rhombohedral Ni₃Cu₃Sn₂ [R-3m] | MACE-MPA-0 (machine-learned potential) (remark: without LO-TO splitting) | top optical phonon 201 cm-1
rhombohedral Sc₂CS [R3m], same cell size and shape as In₂CS | DFT (PBE) (remark: without LO-TO splitting) | top optical phonon 620 cm-1
tetragonal PbHgSSe [P4/mmm] | MACE-MPA-0 (machine-learned potential) (remark: without LO-TO splitting) | top optical phonon 113 cm-1
trigonal ordered In₀.₅Al₀.₅Sb [P3m1] | DFT (LDA) (remark: without LO-TO splitting) | top optical phonon 312 cm-1
HfTiC2 [Pmmn] | SevenNet-l3i5 (machine-learned potential) (remark: without LO-TO splitting) | top optical phonon 678 cm-1
rhombohedral ordered InGa₀.₅Al₀.₅O₃ [R3] | MACE-MPA-0 (machine-learned potential) (remark: without LO-TO splitting) | top optical phonon 628 cm-1
hexagonal ordered Hg₀.₅Cd₀.₅Te [P6₃mc] | MACE-MPA-0 (machine-learned potential) (remark: without LO-TO splitting) | top optical phonon 145 cm-1
orthorhombic ordered Sn₀.₂₅Si₀.₇₅ [Fmm2], ε_[001] = +1%, uniaxial | PET-MAD-S 1.6 (machine-learned potential) (remark: without LO-TO splitting) | top optical phonon 461 cm-1
trigonal K₂RhF₆ [P-3m1] | MACE-MPA-0 (machine-learned potential) (remark: without LO-TO splitting) | top optical phonon 539 cm-1
rock salt AlN, -0.8% isotropic strain within the (111) plane | DFT (r2SCAN) (remark: without LO-TO splitting) | top optical phonon 495 cm-1; vs observed: AlN (F-43m): highest zone-centre phonon = 646 cm⁻¹ (film, infrared spectroscopic ellipsometry)
trigonal Mg₂ZnO₃ [P-3m1], ε_[0001] = -1.6%, uniaxial | r2SCAN+D4 (remark: without LO-TO splitting) | top optical phonon 645 cm-1
trigonal MgSnN₂ [P3m1] | DFT (PBEsol) (remark: without LO-TO splitting) | top optical phonon 658 cm-1
rhombohedral FeInO₃ [R32] | MACE-MPA-0 (machine-learned potential) (remark: not the ground state; without LO-TO splitting) | top optical phonon 566 cm-1
orthorhombic P [Cmce], under 1 GPa | DFT (LDA) (remark: without LO-TO splitting) | top optical phonon 452 cm-1; vs observed: P (orthorhombic A17 black phosphorus, Cmce) at ambient pressure: highest zone-centre phonon = 467 cm⁻¹ (Raman)
monoclinic ordered Ga₀.₁₂₅Al₀.₈₇₅N [Pm] | DFT (PBE) (remark: without LO-TO splitting) | top optical phonon 800 cm-1
orthorhombic Ti₂NbWCo₈ [Pmm2] | SevenNet-l3i5 (machine-learned potential) (remark: without LO-TO splitting) | top optical phonon 346 cm-1
hexagonal ordered Cd₀.₅Zn₀.₅Se [P6₃mc], +3% isotropic strain within the (0001) plane | DFT (r2SCAN) (remark: without LO-TO splitting) | top optical phonon 228 cm-1
orthorhombic TaSi₂ [Fddd] | PET-MAD-S 1.6 (machine-learned potential) (remark: without LO-TO splitting) | top optical phonon 419 cm-1
rhombohedral ordered CdS₀.₅Se₀.₅ [R-3m] | DFT (PBEsol) (remark: without LO-TO splitting) | top optical phonon 218 cm-1
cubic TiGe [F-43m], same cell size and shape as SnGe | DFT (PBEsol) (remark: without LO-TO splitting) | top optical phonon 192 cm-1
hexagonal ordered GaSe₀.₅S₀.₅ [P6₃mc], +0.75% isotropic strain within the (0001) plane | PBE+D3(BJ) (remark: without LO-TO splitting) | top optical phonon 330 cm-1; vs observed: unstrained GaSe0.5S0.5 (alloy, layered hexagonal, P63/mmc): highest zone-centre phonon = 340 cm⁻¹ (Raman spectroscopy)
monoclinic ScAl₃O₆ [Cm] | MACE-MPA-0+D3(BJ) (machine-learned potential) (remark: without LO-TO splitting) | top optical phonon 908 cm-1
trigonal Zn₃S₂Te [P3m1] | Stillinger-Weber (force field) (remark: without LO-TO splitting) | top optical phonon 445 cm-1
orthorhombic ThOs₂B₂ [Fddd], +1% isotropic strain within the (010) plane | SevenNet-l3i5 (machine-learned potential) (remark: without LO-TO splitting) | top optical phonon 787 cm-1
Li2O [Fm-3m], +1.2% biaxial strain in the (110) plane | rigid-ion Morse (force field) (remark: without LO-TO splitting) | top optical phonon 551 cm-1; vs observed: unstrained Li2O (antifluorite, Fm-3m): highest zone-centre phonon = 520 cm⁻¹ (powder, Raman spectroscopy)
trigonal EuZn₂PAs [P3m1] | MACE-MPA-0 (machine-learned potential) (remark: without LO-TO splitting) | top optical phonon 248 cm-1
tetragonal KScSn₂O₆ [P4/mmm] | DFT (PBEsol) (remark: without LO-TO splitting) | top optical phonon 819 cm-1
orthorhombic ordered Ga₀.₂₅Al₀.₇₅As [Amm2], -1.2% isotropic strain within the (100) plane | PET-MAD-S 1.6 (machine-learned potential) (remark: without LO-TO splitting) | top optical phonon 385 cm-1
cubic NiTiF₆ [Fm-3m], same cell size and shape as NiZrF₆ | DFT (PBE) (remark: without LO-TO splitting) | top optical phonon 556 cm-1
hexagonal Au₂In [P6₃/mmc] | WC (remark: without LO-TO splitting) | top optical phonon 170 cm-1
cubic SrHfO₃ [Pm-3m] | DFT (PBEsol) (remark: without LO-TO splitting) | top optical phonon 589 cm-1
rhombohedral ordered Ga₀.₅Al₀.₅N [R3m], +3% isotropic strain within the (11-20) plane | DFT (LDA) (remark: without LO-TO splitting) | top optical phonon 672 cm-1